caledonite (Pb5Cu2(CO3)(SO4)3(OH)6): calculated and measured properties

Volume
- calculated, r²SCAN+rVV10: 12.14 Å³/atom
- calculated, r²SCAN+U+rVV10: 12.13 Å³/atom
- calculated, DFT-r2SCAN: 12.55 Å³/atom
- experiment: 12.39 Å³/atom (diffraction)

Density
- calculated, r²SCAN+U+rVV10: 5.81 g/cm³
- calculated, r²SCAN+rVV10: 5.81 g/cm³
- calculated, DFT-r2SCAN: 5.62 g/cm³
- experiment: 5.76 g/cm³ (caledonite, experimental)
- experiment: 5.69 g/cm³ (caledonite, calculated from X-ray cell)
- experiment: 5.689 g/cm³ (caledonite, calculated from X-ray cell)